Formula, Symmetry, System, Theory, Calculated band gap [eV], experimental value
α-Zn3P2, -, geometry optimized with r2SCAN, G₀W₀@PBE, 1.0, "band gap 1.5 eV (tetragonal, direct)"
Tl2Hg3Te4, C2/c, geometry optimized at the r²SCAN+rVV10 level, HSE06 with spin-orbit coupling, 1.1, optical gap 0.9 eV (at an unstated temperature)
CsPbI2Br, Pnma, -, revPBE+D3, 1.9, -
Cr2(SO4)3, R-3, -, BLYP, 1.8, -
BaTi4O9, Pmmn, -, r2SCAN0, 5.6, band gap 3.7 eV
Na3MoO4Cl, P4/nmm, geometry optimized with r2SCAN, PBE0, 6.7, -
NaH, Fm-3m, -, revPBE, 3.9, -
orthorhombic BaZn2As2, -, -, B3LYP, 1.3, "BaZn2As2 (tetragonal ThCr2Si2-type (beta), I4/mmm): band gap 0.23 eV (ceramic, four-probe dc conductivity)"
Cs2AgBiCl6 double perovskite, Fm-3m, -, HSE06+D3, 2.8, "band gap 2.77 eV (cubic double perovskite, powder, optical absorption)"
scheelite SrWO4, -, -, vdW-DF2, 4.2, -
NaB15, Imma, -, HSE06, 0.5, -
LBO (LiB3O5), Pna21, on the r2SCAN structure, an optimally tuned hybrid, 10.4, "band gap 7.75 eV (298 K, direct)"
CaCl2-type CaBr2, Pnnm, -, RPBE, 4.6, -
CsGeI3, R3m, geometry optimized at the r²SCAN+rVV10 level, LC-ωPBE, 4.8, band gap 1.6 eV
Zn2GeO4, R-3, -, BLYP, 1.9, band gap 4.68 eV
BaIn2O4, P21/c, -, BLYP, 1.2, "band gap 2.8 eV (monoclinic, powder, diffuse reflectance)"
Zn2P2S6, C2/m, geometry optimized at the r²SCAN+rVV10 level, G₀W₀@r2SCAN, 3.5, band gap 3.3 eV (optical absorption)
Tl3CuNb2Se12, P21/c, -, r2SCAN, 1.2, -
CdSb-type ZnSb, -, -, HSE06+D3, 0.6, band gap 0.5 eV
Pb2O3, P21/c, -, B3LYP, 2.3, -
gamma-Bi2WO6, -, -, PBE, 2.3, -
Pb2NbO2(SeO3)2Cl, P21, on the r2SCAN structure, QSGW with the vertex, 4.7, Pb2NbO2(SeO3)2Cl (monoclinic): band gap 3.67 eV
KCN, Pmmn, -, r2SCAN, 5.7, -
CuAs2O4, P42/mbc, -, r2SCAN, 1.6, -